First-principles data

## Al1 Ga1 P2 (P3m1), +2% biaxial strain in the (0001) plane
DFT (PBEsol) results
remark: doubtful
static dielectric constant: 12

## rutile GeO2, +0.5% uniaxial strain along [100]
DFT (PBEsol) results
static dielectric constant: 14
measured: unstrained GeO2 (P42/mnm): static permittivity = 14.5 (single crystal, in the basal plane, infrared reflectance)

## Lu3 N9 O1 Si5 (Pbcm)
DFT (PBEsol) results
static dielectric constant: 18

## Ca2 F2 O1 (P-3m1)
DFT (LDA) results
static dielectric constant: 10

## Ag2 Bi1 O4 Sb1 (C2)
DFT (PBEsol) results
remark: doubtful
static dielectric constant: 13

## hexagonal Li3Sb (P6_3/mmc)
DFT (PBEsol) results
static dielectric constant: 12

## N2 O1 Zr2 (Cmc2_1), on the lattice of Ti2N2O
DFT (PBEsol) results
remark: doubtful
static dielectric constant: 26

## BaRhO6I (P312)
DFT (PBEsol) results
static dielectric constant: 11

## Cd1 Mg2 S2 Se1 (R3m)
DFT (PBEsol) results
static dielectric constant: 8

## Ca1 O4 Sc2 (Fd-3m)
DFT (PBEsol) results
static dielectric constant: 18

## Cs2 Pb1 S4 Zn2 (C2/m)
DFT (PBEsol) results
static dielectric constant: 16

## Be1 Na1 Sb1 (P4/nmm)
DFT (PBEsol) results
remark: doubtful
static dielectric constant: 16

## Ag1 Bi1 Se4 Si1 (I-4)
DFT (PBEsol) results
remark: doubtful
static dielectric constant: 15

## Mg2 N4 Si1 Sn1 (I-4), -4.5% biaxial strain in the (001) plane
DFT (PBEsol) results
static dielectric constant: 9